Simulation summary

Crystal; Symmetry; System; Theory; Remark; Result; expt.
NbAu2Ag; P4/mmm; (110) surface, 6.1 Å film; LDA; -; electron work function 4.78 eV; -
MgCd5Te6; R3; Mn substituting for Cd (site 1 of 3), 1 in 10; HSE06; -; "calculated largest spacing between adjacent energy levels near the Fermi level 1.823 eV; calculated highest occupied to lowest unoccupied eigenvalue gap 1.823 eV; total spin moment per cell 5 Bohr magnetons; maximum site-projected spin moment 4.648 Bohr magnetons"; -
epsilon-InSe; P-6m2; -; r²SCAN; -; "calculated largest spacing between adjacent energy levels near the Fermi level 0.840 eV; calculated highest occupied to lowest unoccupied eigenvalue gap 0.840 eV"; band gap 1.31 eV (4 K, near-band-edge photoluminescence peak)
Hf₄RuRh₃; I4/mmm; (100) surface plane, 11.3 Å thick; HISS; doubtful: it includes the strain energy of another functional's geometry; surface energy γ 1.74 J m⁻²; -